Simulation summary

We ran RPBE on B1 CsCl (+2% [110] uniaxial strain) (remark: without LO-TO splitting) and found that its ω_max(Γ) is 72 cm^-1. In the lab, CsCl (Pm-3m) shows a highest zone-centre phonon of 101 cm⁻¹ (film, far-infrared transmission). When AuSrSi₃ (space group #107) is calculated with PET-MAD-S 1.6 (machine-learned potential) (remark: without LO-TO splitting), the ω_max(Γ) is 359 cm^-1. When AgKTe (space group #129) is calculated with DFT (PBE) (remark: without LO-TO splitting), the ω_max(Γ) is 124 cm^-1. We ran r2SCAN meta-GGA on NaCl-type CaSe (remark: without LO-TO splitting) and found that its ω_max(Γ) is 182 cm^-1. Measurements on it find a highest zone-centre phonon of 168 cm⁻¹ (single crystal, infrared reflection). When a two-dimensional (2D) nanosheet of Sb₂Se₂Te (biaxially strained in plane by +3%) is calculated with DFT (PBE) (remark: without LO-TO splitting), the ω_max(Γ) is 176 cm^-1. When HgPb₂B₂O₆ (space group #166) is calculated with MACE-MPA-0 (machine-learned potential) (remark: without LO-TO splitting), the ω_max(Γ) is 1110 cm^-1. We ran PET-MAD-S 1.6 (machine-learned potential) on YLaO₃ (space group #156) (+2% (0001) biaxial strain) (remark: without LO-TO splitting) and found that its ω_max(Γ) is 484 cm^-1. When Al₃ScZn₂O₈ (space group #166) is calculated with SevenNet-0 (machine-learned potential) (remark: without LO-TO splitting), the ω_max(Γ) is 691 cm^-1. When NiTaGe₂ (space group #139) is calculated with PET-OMat-S (machine-learned potential) (remark: without LO-TO splitting), the ω_max(Γ) is 201 cm^-1. When L12 Pd₃Ti is calculated with DFT (PBE) (remark: without LO-TO splitting), the ω_max(Γ) is 203 cm^-1. We ran DFT (PBEsol) on In3GaN3As (space group P3m1) (remark: without LO-TO splitting) and found that its ω_max(Γ) is 544 cm^-1. When In₆N₅P (space group #8) is calculated with GFN1-xTB (tight binding) (remark: without LO-TO splitting), the ω_max(Γ) is 430 cm^-1. We ran PET-OMat-S (machine-learned potential) on CoNbSi₂ (space group #123) (remark: without LO-TO splitting) and found that its ω_max(Γ) is 390 cm^-1. When ordered Ba₀.₅Sr₀.₅O (space group #166) (-3% (0001) biaxial strain) is calculated with PBEsol+D3(BJ) (remark: without LO-TO splitting), the ω_max(Γ) is 444 cm^-1. When PtS₂ (space group #164) is calculated with r2SCAN+rVV10 (remark: doubtful: it relaxed to a cell whose proportions differ from the given one's by over 8%; without LO-TO splitting), the ω_max(Γ) is 344 cm^-1. In experiments on PtS2 (P-3m1), the highest zone-centre phonon is 343 cm⁻¹ (film, Raman). We ran PET-OMat-S (machine-learned potential) on SnAs₂Se₄ (space group #119) (remark: without LO-TO splitting) and found that its ω_max(Γ) is 152 cm^-1. We ran DFT (PBE) on cinnabar HgTe (remark: without LO-TO splitting) and found that its ω_max(Γ) is 167 cm^-1. In the lab, HgTe (zinc blende, F-43m) shows a highest zone-centre phonon of 116 cm⁻¹ (film, 1.5 K, resonant Raman scattering). We ran MACE-MPA-0 (machine-learned potential) on ordered Sc₀.₅In₀.₅N (space group #166) (+2% (0001) biaxial strain) (remark: without LO-TO splitting) and found that its ω_max(Γ) is 469 cm^-1. We ran PET-OMat-S (machine-learned potential) on LaF3 (space group Pnma) (remark: without LO-TO splitting) and found that its ω_max(Γ) is 433 cm^-1. When ordered Cd₀.₅Zn₀.₅Te (space group #156) is calculated with r2SCAN meta-GGA (remark: without LO-TO splitting), the ω_max(Γ) is 170 cm^-1. When ordered Ca₃P₀.₅As₁.₅ (space group #166) is calculated with DFT-LDA (remark: without LO-TO splitting), the ω_max(Γ) is 274 cm^-1. We ran DFT (PBEsol) on CdLi₃ (space group #225) (in the Li₃Pt lattice) (remark: without LO-TO splitting) and found that its ω_max(Γ) is 456 cm^-1. We ran PBE+D3(BJ) on PbCl2-type BaI₂ (remark: without LO-TO splitting) and found that its ω_max(Γ) is 109 cm^-1. When trigonal Te (space group #152) (+1.5% [11-20] uniaxial strain) is calculated with PBE+D3(BJ) (remark: without LO-TO splitting), the ω_max(Γ) is 126 cm^-1. In experiments on unstrained Te (P3121), the highest zone-centre phonon is 141.2 cm⁻¹ (powder, Raman).